DFT results

At the DFT-PBEsol level, TaCoNiCu [Pmmm] (remark: without LO-TO splitting) shows a highest zone-center phonon of 249 cm-1.
At the PET-OMat-S (machine-learned potential) level, TaMo4 [R-3m] (remark: without LO-TO splitting) shows a highest zone-center phonon of 234 cm-1.
According to DFT (r2SCAN), CuCsFr2F6 [Fm-3m, cubic] (remark: without LO-TO splitting) has a highest zone-center phonon of 493 cm-1.
According to DFT (LDA), CIN [R3m, rhombohedral] (pressure: 3 GPa) (remark: without LO-TO splitting) has a highest zone-center phonon of 2159 cm-1. Experiment gives CIN (R3m) at ambient pressure a highest zone-centre phonon of 2172 cm⁻¹ (78 K, Raman).
According to SevenNet-0 (machine-learned potential), AuNiTa2 [P4mm, tetragonal] (remark: doubtful: it relaxed to a cell whose proportions differ from the given one's by over 8%; without LO-TO splitting) has a highest zone-center phonon of 184 cm-1.
At the SevenNet-l3i5 (machine-learned potential) level, Sc4C3 [I-43d, cubic] (remark: without LO-TO splitting) shows a highest zone-center phonon of 657 cm-1.
At the SOGGA level, LaKS2 [R-3m, rhombohedral] (remark: without LO-TO splitting) shows a highest zone-center phonon of 238 cm-1.
According to DFT-PBEsol, Mg2OS [Pmmn, orthorhombic] (pressure: 2 GPa) (remark: without LO-TO splitting) has a highest zone-center phonon of 618 cm-1.
At the DFT-PBEsol level, SnSi2 [I4_1/amd, tetragonal] ((001) in-plane biaxial strain of -2.25%) (remark: without LO-TO splitting) shows a highest zone-center phonon of 455 cm-1.
At the DFT-PBEsol level, ordered Mg0.2Zn0.8Te [I-4, tetragonal] (remark: without LO-TO splitting) shows a highest zone-center phonon of 252 cm-1.
According to rigid-ion Morse (force field), thortveitite-type Sc2Ge2O7 [C2/m, monoclinic] ((100) in-plane biaxial strain of -0.75%) (remark: without LO-TO splitting) has a highest zone-center phonon of 1060 cm-1.
According to MACE-MPA-0 (machine-learned potential), Lu2Hf2O7 [C2/m] (on the lattice of La2Hf2O7) (remark: without LO-TO splitting) has a highest zone-center phonon of 678 cm-1.
According to PET-OMAD-S (machine-learned potential), Sc4AsSb2Bi [P2/m, monoclinic] ((001) biaxial strain, ε∥ = -3.6%, ε⊥ = 0) (remark: without LO-TO splitting) has a highest zone-center phonon of 283 cm-1.
At the r2SCAN+D3(BJ) level, HfZrSnSe6 [P312] (remark: without LO-TO splitting) shows a highest zone-center phonon of 241 cm-1.
According to hybrid DFT (HSE06), PbMn3 [P6_3/mmc, hexagonal] (remark: without LO-TO splitting) has a highest zone-center phonon of 201 cm-1.
At the DFT-PBEsol level, ZnPt3Ca2 [R-3m, rhombohedral] (remark: without LO-TO splitting) shows a highest zone-center phonon of 250 cm-1.
At the HISS level, Li2KF3 [Immm, orthorhombic] (remark: without LO-TO splitting) shows a highest zone-center phonon of 483 cm-1.
At the DFT-PBEsol level, CdGaAsO [R3m] (remark: without LO-TO splitting) shows a highest zone-center phonon of 516 cm-1.
According to SevenNet-0 (machine-learned potential), AlPtTi [P6_3/mmc, hexagonal] (remark: without LO-TO splitting) has a highest zone-center phonon of 285 cm-1.
According to DFT-PBEsol, Ba2CdB2O6 [C2/m] (remark: without LO-TO splitting) has a highest zone-center phonon of 1219 cm-1.
According to PET-OMat-S (machine-learned potential), CrMn2Pt [P4/mmm] (remark: without LO-TO splitting) has a highest zone-center phonon of 242 cm-1.
At the hybrid DFT (HSE06) level, Ga2PtRhTi2 [P-6m2, hexagonal] ((0001) biaxial strain, ε∥ = +2.4%, ε⊥ = 0) (remark: without LO-TO splitting) shows a highest zone-center phonon of 292 cm-1.
According to hybrid DFT (HSE06), Zn2Au2La [I4/mmm, tetragonal] (remark: without LO-TO splitting) has a highest zone-center phonon of 158 cm-1.
At the DFT (LDA) level, WC-type ZrTe ([11-20] axis strained uniaxially by +1.5%) (remark: without LO-TO splitting) shows a highest zone-center phonon of 215 cm-1.
According to MACE-MPA-0 (machine-learned potential), Au5V [P4/mmm, tetragonal] (remark: not the ground state; without LO-TO splitting) has a highest zone-center phonon of 203 cm-1.
At the DFT (r2SCAN) level, Cu2CaAs2 [P-3m1, trigonal] (using the CaMn2As2 cell parameters) (remark: without LO-TO splitting) shows a highest zone-center phonon of 175 cm-1.
At the DFT-PBEsol level, ordered Nb0.4Ta0.6 [C2/m, monoclinic] (remark: without LO-TO splitting) shows a highest zone-center phonon of 181 cm-1.
According to PET-OMat-S (machine-learned potential), NiHfZrSi3 [Amm2, orthorhombic] (using the ZrTiNiSi3 cell parameters) (remark: without LO-TO splitting) has a highest zone-center phonon of 401 cm-1.
According to DFT (r2SCAN), Sr2HgO2Cl2 [C2/m] (+0.5% biaxial strain in the (001) plane) (remark: without LO-TO splitting) has a highest zone-center phonon of 607 cm-1.
At the DFT (r2SCAN) level, RuPbTeO6 [P312, trigonal] ((0001) in-plane biaxial strain of -2%) (remark: without LO-TO splitting) shows a highest zone-center phonon of 663 cm-1.
At the PET-OMat-S (machine-learned potential) level, monoclinic Cu2GeS3 ((001) in-plane biaxial strain of +1.5%) (remark: without LO-TO splitting) shows a highest zone-center phonon of 360 cm-1.
According to DFT (LDA), CdYCsBr6 [P312, trigonal] (remark: without LO-TO splitting) has a highest zone-center phonon of 214 cm-1.